Calculated properties

At the DFT-PBEsol level, antifluorite sodium oxide (-1% axial strain in the [001] direction) shows a CBM effective mass of 0.32 m_0.

According to DFT-r2SCAN, Al₂CuIr (#123) has a heat of formation of -0.6 eV/atom.

According to DFT-PBEsol, Ti2Ga (P63/mmc) (-4.5% biaxial strain in the (0001) plane, other dimensions held) has an average nearest-neighbor distance of 2.543 Å, a min. Ti–1NN distance of 2.467 Å and a longest Ti–X distance (X = first-shell neighbor) of 2.811 Å.

In the lab, BN (F-43m) shows a volume of 5.91 Å³/atom (diffraction). According to DFT-PBE, BN (F-43m) has an average volume per atom of 6 Å³ per atom.

According to DFT-PBE, Pb₃GeO₈ (#71) has a heat of formation of -1.0 eV/atom.

At the r2SCAN+rVV10 level, face-centered cubic silver shows a density of states N(E) averaged over approximately EF ± 0.2 eV of 0.255 states/eV per atom and a mean carrier speed at the Fermi energy of 14.79 10⁵ m/s.

According to PET-OMAD-S (machine-learned potential), Mg₂HgS₃ (#156) has an average volume per atom of 23 Å³ per atom.

At the DFT-PBEsol level, FeNbAs (#216) shows a CBM effective mass of 0.29 m_0.